Calculated properties

HSE06 run on KAgV2O6 [C2/c] finished: computed minimum direct energy gap = 3.47 eV, bandgap calculated with spin–orbit coupling (SOC) = 3.41 eV
HSE06 run on triclinic Al₇InMn₃SrTe₁₆ [P1] finished: computed minimum direct energy gap = 2.19 eV, crystal density = 4.59 g/cm^3, energy above the convex hull of competing phases = 54 meV atom⁻¹
r²SCAN run on Ca3Ga3Ge2SbO14 [P321] finished: computed minimum direct energy gap = 4.01 eV
HSE06 run on CaAl2Si2O7(OH)2·H2O [Pna21] finished: computed minimum direct energy gap = 7.13 eV
HSE06 run on monoclinic Mg₂N₃Pa [C2/m] finished: computed minimum direct energy gap = 3.31 eV, bandgap calculated with spin–orbit coupling (SOC) = 3.01 eV
HSE06 run on BeZnSi2As4 [P2221] finished: computed minimum direct energy gap = 1.59 eV, bandgap calculated with spin–orbit coupling (SOC) = 1.49 eV
r²SCAN run on hexagonal Nb₃S₆Sc [P6₃22] finished: computed minimum direct energy gap = 0.69 eV
r2SCANh run on triclinic Ba₂₃Mo₈O₄₈Pb [P1] finished: computed minimum direct energy gap = 3.23 eV, bandgap calculated with spin–orbit coupling (SOC) = 3.17 eV, crystal density = 6.18 g/cm^3, energy above the convex hull of competing phases = 21 meV atom⁻¹
HSE06 run on tetragonal Ba₃Cl₂Lu₂O₅ [I4/mmm] finished: computed minimum direct energy gap = 5.14 eV, bandgap calculated with spin–orbit coupling (SOC) = 5.06 eV
HSE06 run on orpiment (As2S3) [P21/c] finished: computed minimum direct energy gap = 2.94 eV [experiment: As2S3 (phase not stated): smallest direct gap = 2.8 eV (single crystal, absorption)]
HSE06 run on cubic CuSbF₆ (copper(I) hexafluoroantimonate) [Fm-3m] finished: computed minimum direct energy gap = 0.48 eV
HSE06 run on orthorhombic BiNaO₅Si [Pnma] finished: computed minimum direct energy gap = 2.09 eV
HSE06 run on MgZnSeS [P3m1] finished: computed minimum direct energy gap = 3.09 eV, bandgap calculated with spin–orbit coupling (SOC) = 2.96 eV
HSE06 run on BaHfN2 [P21/c] finished: computed minimum direct energy gap = 2.67 eV, bandgap calculated with spin–orbit coupling (SOC) = 2.58 eV [experiment: BaHfN2 (P4/nmm): smallest direct gap = 2.18 eV (298 K, diffuse reflectance), band gap = 2.17 eV (polycrystal, optical absorption edge)]
HSE06 run on rhombohedral Ge₂Sr₃Te₆ [R-3c] finished: computed minimum direct energy gap = 1.80 eV, bandgap calculated with spin–orbit coupling (SOC) = 1.66 eV, crystal density = 4.75 g/cm^3, energy above the convex hull of competing phases = 60 meV atom⁻¹
HSE06 run on tetragonal ScTaO₄ (scandium tantalate) [I-4m2] finished: computed minimum direct energy gap = 4.56 eV, bandgap calculated with spin–orbit coupling (SOC) = 4.26 eV
HSE06 run on monoclinic AlAs₄LiSi₂ [Pc] finished: computed minimum direct energy gap = 1.85 eV, bandgap calculated with spin–orbit coupling (SOC) = 1.67 eV
HSE06 run on tetragonal Ag₂MgSe₄Si [I-42m] finished: computed minimum direct energy gap = 1.86 eV, bandgap calculated with spin–orbit coupling (SOC) = 1.78 eV
HSE06+D3 run on orthorhombic ClF₂Sc [Pmmn] finished: computed minimum direct energy gap = 5.96 eV, crystal density = 2.80 g/cm^3, energy above the convex hull of competing phases = 41 meV atom⁻¹
HSE06 run on monoclinic AlCsSe₂ [C2/c] finished: computed minimum direct energy gap = 3.79 eV, bandgap calculated with spin–orbit coupling (SOC) = 3.77 eV
HSE06 run on ThTi2O6 [P-31m] finished: computed minimum direct energy gap = 4.95 eV, bandgap calculated with spin–orbit coupling (SOC) = 4.80 eV
r2SCAN+U run on BaSr5Fe2Ga2O12 [Amm2] finished: computed minimum direct energy gap = 2.37 eV
r²SCAN run on tetragonal zirconium dioxide finished: computed minimum direct energy gap = 4.71 eV [experiment: ZrO2 (tetragonal, P42/nmc): smallest direct gap = 5.87 eV (film, nanostructure, 5 nm layers in Al2O3 nanolaminate, Al2O3 absorption subtracted, optical transmission and reflection)]
HSE06 run on Rb2BeSe2 [Ibam] finished: computed minimum direct energy gap = 3.73 eV, bandgap calculated with spin–orbit coupling (SOC) = 3.47 eV